DFT (r2SCAN) run on fcc gold finished: electronic DOS in a window of about ±0.2 eV centered on the Fermi energy = 0.271 states/eV per atom, average vF = 14.23 10⁵ m/s, G_Hill = 19.10 GPa, E_Hill = 55.04 GPa, C11 = 170.3 GPa, C12 = 147.6 GPa [observed: shear modulus = 27 GPa, Young's modulus = 79 GPa (annealed), C11 = 189 GPa (fcc), C12 = 166 GPa (single crystal)]
rev-vdW-DF2 run on AlBNSb (space group Pmm2, orthorhombic) finished: electronic DOS in a window of about ±0.2 eV centered on the Fermi energy = 0.244 states/eV per atom
PBE+D3(BJ) run on WNbS₄ (space group P-6m2, hexagonal), shear strain of +2.25% between the [1-100] and [11-20] directions finished: electronic DOS in a window of about ±0.2 eV centered on the Fermi energy = 0.422 states/eV per atom, E_strain = 2.232 meV atom⁻¹, shear stress = 1.749 GPa
SCAN run on Pd₆Ge₂Si (space group P-6, hexagonal), biaxial ε∥ = +1.5%, (0001) plane finished: electronic DOS in a window of about ±0.2 eV centered on the Fermi energy = 0.204 states/eV per atom